CsCuCoS2 (I-4m2); GGA-PBEsol; a: 3.834 Å; unit-cell edge length c: 13.82 Å; ρ_calc: 5.225 g/cm³; avg. NN distance rNN: 2.535 Å; d_min(Co–first shell): 2.298 Å; maximum first-shell Co–neighbour separation r_max: 2.298 Å
layered lithium chromium oxide, uniaxially strained by +1.6% along [0001]; GGA-PBEsol (remark: not the ground state); a: 2.907 Å; unit-cell edge length c: 14.41 Å; ρ_calc: 4.297 g/cm³; avg. NN distance rNN: 2.028 Å; d_min(Li–first shell): 2.142 Å; maximum first-shell Li–neighbour separation r_max: 2.142 Å [experiment: unstrained LiCrO2 (R-3m): a = 2.901, c = 14.431 Å (diffraction)]
SrLaAlO4 (I4mm); r²SCAN; a: 3.766 Å; unit-cell edge length c: 12.51 Å; ρ_calc: 5.943 g/cm³; avg. NN distance rNN: 2.089 Å [experiment: SrLaAlO4 (tetragonal, I4/mmm): density = 5.93 g/cm³]
triclinic Hf1 S5 Te1 Zr2 (No. 1), -2% equibiaxial strain in (001); HSE06+D3; a: 6.273 Å; lattice parameter b: 6.274 Å; unit-cell edge length c: 7.323 Å; ρ_calc: 4.962 g/cm³; avg. NN distance rNN: 2.560 Å; d_min(Hf–first shell): 2.509 Å
C20Br14N4 (P-1), at 3 GPa; HSE06+D3; a: 8.224 Å; lattice parameter b: 8.321 Å; unit-cell edge length c: 10.84 Å; ρ_calc: 3.660 g/cm³; avg. NN distance rNN: 1.544 Å; mean first-shell distance at the Br site: 1.851 Å
PbCdSn4Te6 (P2/m), at 6 GPa; r²SCAN; a: 7.522 Å; lattice parameter b: 4.338 Å; unit-cell edge length c: 10.59 Å; ρ_calc: 7.497 g/cm³; avg. NN distance rNN: 3.041 Å; average distance from the Te site to its 6 nearest neighbors: 3.066 Å
FeB-type MnB (Pnma), +0.75% biaxial strain in the (010) plane; r²SCAN; a: 5.529 Å; lattice parameter b: 2.944 Å; unit-cell edge length c: 4.140 Å; ρ_calc: 6.481 g/cm³; avg. NN distance rNN: 1.979 Å; d_min(B–first shell): 1.797 Å [experiment: MnB (Pnma): a = 5.563, b = 2.977, c = 4.147 Å (300 K, diffraction, on the paper's own axes); unstrained MnB (FeB type, Pnma): density = 6.45 g/cm³ (directly measured, not X-ray, direct density measurement)]
C18H10Cl2O2Se2 (P-1), at 4 GPa; r2SCAN+D3(BJ); a: 3.555 Å; lattice parameter b: 8.425 Å; unit-cell edge length c: 10.93 Å; ρ_calc: 2.480 g/cm³; avg. NN distance rNN: 1.271 Å; d_min(Cl–first shell): 1.729 Å
In3Ga4Sb4As3 (R3m), +2.4% biaxial strain in the (0001) plane; r²SCAN; a: 4.436 Å; unit-cell edge length c: 73.65 Å; ρ_calc: 5.300 g/cm³; avg. NN distance rNN: 2.621 Å; d_min(In–first shell): 2.637 Å; maximum first-shell In–neighbour separation r_max: 2.832 Å
rhombohedral Cd1 Hg2 Mg1 Se4 (No. 160), R3m ordered phase, 40% dissimilar pairs; HSE; a: 4.332 Å; unit-cell edge length c: 42.20 Å; ρ_calc: 6.202 g/cm³; avg. NN distance rNN: 2.635 Å
triclinic C2H7N3O2 (No. 2), -2.4% equibiaxial strain in (010); HSE06+D3; a: 4.162 Å; lattice parameter b: 6.380 Å; unit-cell edge length c: 8.285 Å; ρ_calc: 1.649 g/cm³; avg. NN distance rNN: 1.125 Å; d_min(C–first shell): 1.088 Å [experiment: C2H7N3O2 (P-1): a = 4.345, b = 6.295, c = 8.543 Å (single crystal, 293 K, single-crystal X-ray diffraction, on the paper's own axes)]
Pt3ZrTeSe7 (P3m1), at 1.5 GPa; r2SCAN+D3(BJ); a: 3.770 Å; unit-cell edge length c: 21.25 Å; ρ_calc: 8.616 g/cm³; avg. NN distance rNN: 2.572 Å; d_min(Se–first shell): 2.513 Å; maximum first-shell Se–neighbour separation r_max: 2.688 Å
KNiRhCl6 (P312); GGA-PBEsol; a: 6.069 Å; unit-cell edge length c: 7.016 Å; ρ_calc: 3.068 g/cm³; avg. NN distance rNN: 2.414 Å
cubic Br3 K1 Yb1 (No. 221); HSE; a: 5.641 Å; ρ_calc: 4.180 g/cm³; avg. NN distance rNN: 3.054 Å; d_min(Yb–first shell): 2.821 Å; maximum first-shell Yb–neighbour separation r_max: 2.821 Å
CeIrAl4Ga2 (P4/mmm), at 1.5 GPa; r²SCAN; a: 4.201 Å; unit-cell edge length c: 8.164 Å; ρ_calc: 6.680 g/cm³; avg. NN distance rNN: 2.557 Å; d_min(Ce–first shell): 3.197 Å; maximum first-shell Ce–neighbour separation r_max: 3.433 Å
InGa2Se4 (P-42m); r²SCAN; a: 5.626 Å; unit-cell edge length c: 6.157 Å; ρ_calc: 4.858 g/cm³; avg. NN distance rNN: 2.503 Å; d_min(Se–first shell): 2.473 Å; maximum first-shell Se–neighbour separation r_max: 2.687 Å
orthorhombic Nb8 Pd1 (No. 69); r²SCAN; a: 4.631 Å; lattice parameter b: 9.913 Å; unit-cell edge length c: 13.82 Å; ρ_calc: 8.899 g/cm³; avg. NN distance rNN: 2.814 Å
orthorhombic Ag1 Al1 Cu1 Pt1 (No. 47), -1.6% equibiaxial strain in (001); r²SCAN; a: 3.497 Å; lattice parameter b: 3.836 Å; unit-cell edge length c: 4.230 Å; ρ_calc: 11.52 g/cm³; avg. NN distance rNN: 2.595 Å; d_min(Ag–first shell): 2.595 Å
Hf5TaC6 (C2/m); r²SCAN; a: 5.634 Å; lattice parameter b: 9.761 Å; unit-cell edge length c: 5.635 Å; ρ_calc: 13.02 g/cm³; avg. NN distance rNN: 2.280 Å; conventional unit-cell parameter β: 109.5 deg
orthorhombic Ba1 O6 Pb1 Sn2 (No. 25); r²SCAN; a: 4.122 Å; lattice parameter b: 8.226 Å; unit-cell edge length c: 4.121 Å; ρ_calc: 8.057 g/cm³; avg. NN distance rNN: 2.184 Å
orthorhombic Ca2 Ga2 O5 (No. 46), -1% equibiaxial strain in (001); r²SCAN; a: 14.47 Å; lattice parameter b: 5.533 Å; unit-cell edge length c: 5.405 Å; ρ_calc: 4.597 g/cm³; avg. NN distance rNN: 1.970 Å; d_min(Ca–first shell): 2.296 Å
trigonal Co2 Ir1 Si5 Ti1 (No. 156), -1% equibiaxial strain in (0001); r²SCAN; a: 3.828 Å; unit-cell edge length c: 9.823 Å; ρ_calc: 6.639 g/cm³; avg. NN distance rNN: 2.328 Å; d_min(Ti–first shell): 2.368 Å; maximum first-shell Ti–neighbour separation r_max: 2.725 Å
tetragonal Al3 La1 Mg4 (No. 123); r²SCAN; a: 4.599 Å; unit-cell edge length c: 9.122 Å; ρ_calc: 2.729 g/cm³; avg. NN distance rNN: 2.817 Å; d_min(Al–first shell): 2.480 Å; maximum first-shell Al–neighbour separation r_max: 2.819 Å
rhombohedral Cd3 In4 (No. 166); r²SCAN (remark: doubtful: the k-mesh, or the interpolation on it, may be too coarse); a: 5.047 Å; unit-cell edge length c: 24.07 Å; d_min(Cd–first shell): 3.060 Å; maximum first-shell Cd–neighbour separation r_max: 3.841 Å
In5N3As2 (C2); r²SCAN; a: 11.95 Å; lattice parameter b: 5.444 Å; unit-cell edge length c: 8.489 Å; ρ_calc: 6.418 g/cm³; avg. NN distance rNN: 2.272 Å; conventional unit-cell parameter β: 134.2 deg
monoclinic Cr1 Ir6 Ru2 (No. 12); r²SCAN; a: 14.05 Å; lattice parameter b: 2.707 Å; unit-cell edge length c: 6.717 Å; ρ_calc: 18.84 g/cm³; avg. NN distance rNN: 2.633 Å; conventional unit-cell parameter β: 103.8 deg
trigonal Pt4 Si5 V1 (No. 156); r²SCAN; a: 3.933 Å; unit-cell edge length c: 12.03 Å; ρ_calc: 10.02 g/cm³; avg. NN distance rNN: 2.449 Å; d_min(Pt–first shell): 2.413 Å; maximum first-shell Pt–neighbour separation r_max: 2.798 Å
tetragonal F4 Tl2 Zn1 (No. 139); HSE; a: 4.153 Å; unit-cell edge length c: 14.21 Å; ρ_calc: 7.455 g/cm³; avg. NN distance rNN: 2.293 Å [experiment: a = 4.105, c = 14.1 Å (K2NiF4 type)]
hexagonal C2 Se1 Sn4 Te1 (No. 187); r²SCAN; a: 3.745 Å; unit-cell edge length c: 13.39 Å; ρ_calc: 7.205 g/cm³; avg. NN distance rNN: 2.629 Å; d_min(C–first shell): 2.504 Å; maximum first-shell C–neighbour separation r_max: 2.509 Å
tetragonal Fe1 In1 Mn2 N1 (No. 123); GGA-PBEsol; a: 3.804 Å; unit-cell edge length c: 3.859 Å; ρ_calc: 8.761 g/cm³; avg. NN distance rNN: 2.065 Å
monoclinic La2 Na1 Te4 Tl1 (No. 10); HSE; a: 8.050 Å; lattice parameter b: 4.647 Å; unit-cell edge length c: 8.313 Å; ρ_calc: 5.732 g/cm³; avg. NN distance rNN: 3.274 Å; conventional unit-cell parameter β: 108.9 deg
tetragonal Cd3 Ga1 In4 Zr8 (No. 139); r²SCAN; a: 6.281 Å; unit-cell edge length c: 17.28 Å; ρ_calc: 7.774 g/cm³; avg. NN distance rNN: 3.071 Å; d_min(In–first shell): 3.129 Å; maximum first-shell In–neighbour separation r_max: 3.141 Å